DFT results

Task: estimate the PBE result for O3 Pb1 Ti1 in Pm-3m (pressure: 20 GPa).
Answer: ν_VRH 0.298, polycrystalline longitudinal elastic wave velocity v_l 6.869 km s⁻¹, transverse wave speed c_T in a polycrystalline solid 3.683 km s⁻¹ and θ_D^el 544.7 K
Experiment gives O3 Pb1 Ti1 (perovskite, P4mm) at ambient pressure a Poisson's ratio of 0.2 (ceramic, approximate). Experiment gives O3 Pb1 Ti1 (P4mm) at ambient pressure a Debye temperature of 337 K (polycrystal, calorimetric, specific heat).